Computed values

Compound  Symmetry  Case  Functional  V/N [A^3/atom]  experimental value
titanium phosphide Ti₃P  I-4  -  DFT-PBEsol  15  -
M'-LuTaO4  P2/c  -0.75% biaxial strain in the (010) plane  PET-MAD-S 1.6+D3(BJ) (machine-learned potential)  12  unstrained LuTaO4 (P2/c): volume = 11.92 Å³/atom (diffraction)